| compound | space group | system | functional | result | measured |
|---|---|---|---|---|---|
| Co2Fe2Mn | Fmmm | +0.75% (001) biaxial strain | DFT-PBEsol | lattice parameter a 2.778 angstrom; unit cell dimension b 4.008 angstrom; c-axis lattice parameter 19.69 angstrom; crystal density 8.620 g cm⁻³; mean distance to the closest neighbouring atom 2.407 angstrom; minimum first-shell distance around Fe 2.406 angstrom | - |
| AgCo4Fe2Si | R-3m | - | PET-OMat-S (machine-learned potential) | minimum optical phonon frequency ω_min at the Γ point (imaginary modes negative) 129.6 cm-1 | - |
| zirconium triselenide | P21/m | -1% uniaxial deformation along [010] | PBE+D3(BJ) | computed band gap Eg 0.00 eV | unstrained ZrSe3 (P21/m): band gap 1.1 eV (single crystal, 295 K, optical absorption) |
| Sc2BaSi2 | P4mm | - | PET-OMAD-S+D3(BJ) (machine-learned potential) | average volume per atom 31.3 Å³/atom | - |
| VCo2NiSi2 | P21/m | +1% uniaxial strain along [001], other dimensions held | DFT-PBEsol | mean distance to the closest neighbouring atom 2.296 angstrom; minimum first-shell distance around Co 2.213 angstrom; longest Co bond length in the first coordination shell 2.767 angstrom | - |
| ordered Sc0.5In0.5N | P3m1 | - | DFT-PBE | C33 162.7 GPa; C44 47.17 GPa; ν_VRH 0.335; longitudinal wave speed cL in a polycrystal 6.165 km/s; transverse sound velocity vt of the polycrystalline aggregate 3.072 km/s; Debye temperature (elastic) 413.5 K | - |
| Rb6ClBr5 | C2/m | +1% biaxial strain in the (100) plane, other dimensions held | r2SCAN+D4 | computed direct gap Eg,dir 4.841 eV | - |
| TiReSe4 | P-6m2 | - | DFT-PBEsol | net spin moment 0.00 Bohr magnetons per atom | - |
| Hg2SrSi2 | I4/mmm | - | DFT-r2SCAN | crystal density 7.919 g cm⁻³; mean distance to the closest neighbouring atom 2.727 angstrom; lattice parameter a 4.697 angstrom; c-axis lattice parameter 10.36 angstrom; average of the 4 shortest interatomic distances from the Hg site 2.750 angstrom | - |
| monoclinic hafnium oxide | - | - | DFT-PBEsol | minimum first-shell distance around O 2.041 angstrom; longest O bond length in the first coordination shell 2.229 angstrom | - |
| wurtzite ZnS | P63mc | -1.5% biaxial strain in the (0001) plane | PET-OMat-S (machine-learned potential) | average volume per atom 19.8 Å³/atom | unstrained ZnS (P63mc): volume 19.81 Å³/atom (diffraction) |
| α-nickel(II) sulfide | P63/mmc | -1.2% (0001) biaxial strain | PET-OMat-S (machine-learned potential) | strain energy 1.561 meV per atom; mean biaxial stress (tension positive) -1.871 GPa | - |